Within GGA-PBEsol, monoclinic LiS₂Sb [C2/c] is found to have a total energy with respect to the R3m structure of -165.0 meV per atom.
orthorhombic Mg₂Pb₃S₄Se [Imm2] was studied in GGA-PBEsol, where its a-axis length equals 3.958 Å, its lattice constant b equals 5.783 Å, its c-axis lattice parameter equals 20.26 Å, its theoretical density equals 6.282 g cm⁻³, its avg. NN distance r_NN equals 2.739 Å and its shortest S–X distance (X in the first shell) equals 2.579 Å.
Within optB88-vdW, hexagonal MoS₄W [P6̄m2] (+3% biaxial strain in the (0001) plane) is found to have an electron effective mass of 0.63 m₀.
trigonal C₄GeSi₃ [P3m1] (+1.5% uniaxial strain along [0001], other dimensions held) was studied in HSE06@PBE, where its calculated energy band gap equals 2.8 eV.
Experiment gives SiC (F-43m) a smallest direct gap of 6.0 eV (cubic, 300 K). Within GGA-PBE, 3C-carborundum is found to have a calculated smallest valence-to-conduction band gap at the same k-point of 4.542 eV.
Within PBE+U, orthorhombic Cd₅GdMg₂ [Cmcm] is found to have an a-axis length of 7.700 Å, a lattice constant b of 10.16 Å and a c-axis lattice parameter of 9.648 Å.
In the lab, unstrained CdMoO6Te (tetragonal, P-421m) shows a band gap of 3.59 eV. Within HSE06@PBE, tetragonal CdMoO₆Te [P4̄2₁m] (+2.4% biaxial strain in the (001) plane) is found to have a calculated smallest valence-to-conduction band gap at the same k-point of 4.678 eV.
hexagonal PPdPt [P6̄2m] was studied in TPSS, where its average volume per atom equals 15 A^3/atom.
trigonal CuIn₃Ni [P3m1] (-1.5% uniaxial strain along [1-100]) was studied in GGA-PBEsol, where its mean density of states in a window of roughly ±0.2 eV centred on E_F equals 0.230 states/eV per atom, its strain energy E_s equals 1.395 meV per atom and its σ (uniaxial, tension positive) equals -1.558 GPa.
orthorhombic Fe₆Si₆Zr [Cmmm] (+1.5% uniaxial strain along [1-100]) was studied in GGA-PBE (remark: doubtful), where its mean density of states in a window of roughly ±0.4 eV centred on E_F equals 0.820 states/eV per atom, its maximum site-projected spin moment equals 1.411 Bohr magnetons, its strain energy E_s equals 2.414 meV per atom and its σ (uniaxial, tension positive) equals 4.021 GPa.
Experimentally, AlAs (zinc blende, F-43m) has a highest zone-centre phonon of 363 cm⁻¹ (Raman). rock-salt aluminium arsenide was studied in GFN1-xTB (tight binding) (remark: without LO-TO splitting), where its highest Γ-point phonon frequency equals 230 cm-1.
Within GGA-PBEsol, orthorhombic lead(II) zirconate (PbZrO₃) [Amm2] (+0.5% biaxial strain in the (010) plane) is found to have a maximum distance from O to its first-shell neighbors of 2.203 Å and an out-of-plane strain ε_⊥ for the (010) orientation of -0.394 %.
Within MEAM (force field), tetragonal CoMnNi₆ [P4/mmm] is found to have an average volume per atom of 11 A^3/atom.
Within PET-OMat-S+D3(BJ) (machine-learned potential), rhombohedral Al₂SSe [R3m] (at 6 GPa) is found to have an average volume per atom of 20 A^3/atom.
Within PW91, cubic MgO₈Sc₄Zn [F4̄3m] is found to have a formation energy from the elements of -3.2 eV atom⁻¹.
tetragonal AlLuMgO₄ [I4mm] was studied in GGA-PBEsol, where its average volume per atom equals 11 A^3/atom.